{"compound": "lead(II) hydride", "space_group": "#62", "method": "MACE-MPA-0 (machine-learned potential)", "atomic volume [Å³/atom]": 17.2}
{"compound": "indium copper oxide (InCu3O2)", "space_group": "#3", "system": "[100] axis strained uniaxially by +1.2%", "method": "PET-MAD-S 1.6 (machine-learned potential)", "E_strain [meV per atom]": 0.146, "stress along the uniaxial loading direction (positive for tension) [GPa]": 0.263}
{"compound": "ferroelectric SnPS3", "method": "r2SCAN+rVV10", "calculated smallest valence-to-conduction band gap at the same k-point [eV]": 2.283}
{"compound": "ordered In0.75Ga0.25N", "space_group": "#7", "method": "LDA", "atomic volume [Å³/atom]": 14.2}
{"compound": "ordered Cd0.5Zn0.5S", "space_group": "#46", "system": "-1.5% biaxial strain parallel to (100)", "method": "r2SCAN+rVV10", "calculated E_gap [eV]": 1.86}
{"compound": "iron zinc nickel germanide (FeZn3Ni3Ge)", "space_group": "#99", "system": "at the lattice parameters of FeCo3Ni3Ge", "method": "PBE+rVV10L", "mean density of states in a window of roughly ±0.2 eV centred on EF [states/eV per atom]": 0.700, "spin polarization near the Fermi level [%]": -30.38, "max. atomic spin moment ms [μ_B]": 2.085}
{"compound": "tin carbide (SnC7)", "space_group": "#215", "method": "revPBE", "remark": "doubtful", "effective mass of electrons [mₑ]": 1.34}
{"compound": "HfTi4C2N3", "space_group": "R3m", "system": "+1% biaxial strain in the (0001) plane, other dimensions held", "method": "GFN1-xTB (tight binding)", "E_strain [meV per atom]": 3.794, "mean in-plane stress (negative in compression) [GPa]": 5.122}
{"compound": "WSi2O6", "space_group": "C222", "method": "r2SCAN", "remark": "doubtful", "hole conductivity effective mass (directional harmonic mean) [mₑ]": 1.371}
{"compound": "CoCrS2Br2", "system": "2D sheet", "method": "HSE06", "total magnetic moment per atom [μB/atom]": 0.50}
{"compound": "zirconium tin telluride (ZrSnTe4)", "space_group": "#164", "system": "+1% biaxial strain parallel to (0001), zero out-of-plane strain", "method": "r2SCAN+rVV10", "mean density of states in a window of roughly ±0.2 eV centred on EF [states/eV per atom]": 0.243}
{"compound": "sodium silver chloride (NaAgCl2)", "space_group": "#123", "method": "LDA+SOC", "hole conductivity effective mass (directional harmonic mean) [mₑ]": 0.646}
{"compound": "C15 ZrFe2", "space_group": "#227", "method": "PBEsol", "atomic volume [Å³/atom]": 13.9, "lab value": "volume 14.83 Å³/atom (diffraction)"}
{"compound": "ordered Sn0.75Si0.25O2", "space_group": "#148", "method": "vdW-DF-cx", "formation energy per atom [eV/atom]": -1.81}
{"compound": "Ge3Sb4", "space_group": "#176", "method": "LDA", "atomic volume [Å³/atom]": 32.1}
{"compound": "pyrochlore gadolinium stannate", "system": "-3% biaxial strain parallel to (001)", "method": "rigid-ion Morse (force field)", "E_strain [meV per atom]": 25.31, "mean in-plane stress (negative in compression) [GPa]": -10.57}